First-principles data

Compound; Space group; System; observed; Theory; Remark; Magnetic moment [μB per atom]
orthorhombic CrFeIrPt; No. 25; 2 + 2 superlattice; -; DFT (PBEsol); "not the ground state; doubtful"; 0.3
Hf2TaNbMn4; P4/mmm; 1 + 1 superlattice; -; r2SCAN meta-GGA; -; 0.1
tetragonal Mn2Fe4SiGe; No. 123; 1 + 1 superlattice; -; TM; -; 1.4
MnPtSe2S2; P21/m; 2 + 2 superlattice; -; rev-vdW-DF2; -; 0.5
cubic MnRhCoGa; No. 216; -; MnRhCoGa (alloy, Fm-3m): saturation moment per atom = 0.8475 μB (5 K, SQUID magnetometry); HSE06 hybrid DFT; -; 1.3
tetragonal MoWB2O8; No. 81; 1 + 1 superlattice; -; HSE06 hybrid DFT; -; 0.2
cubic Y3TiO; No. 221; -; -; HSE06 hybrid DFT; doubtful; 0.6
triclinic MgMnW2O8; No. 2; 2 + 2 superlattice; -; HSE06 hybrid DFT; not the ground state; 0.4
Hf2Zr2MnFe3; P4/mmm; 4 + 4 superlattice; -; DFT (PBEsol); -; 0.0
orthorhombic CrZrTaC3; No. 44; -; -; r2SCAN meta-GGA; -; 0.4
cubic ZrMnCoPb; No. 216; -; -; rev-vdW-DF2; "not the ground state; doubtful: the cells may be in different spin or electronic states, so their differences needn't come from the stated change"; 1.0
tetragonal CdNiSn2N4; No. 82; 1 + 1 superlattice; -; vdW-DF2; -; 0.3
tetragonal FeCo2Pt2Pd3; No. 107; 1 + 1 superlattice; -; r2SCAN meta-GGA; -; 1.1
tetragonal VFePt2; No. 123; -; -; rMS-RPBEl; doubtful; 0.2
orthorhombic CrHfCN; No. 51; 2 + 2 superlattice; -; HSE06 hybrid DFT; -; 0.7
rhombohedral ZrMnZn3Hg; No. 160; -; -; HSE06 hybrid DFT; -; 0.3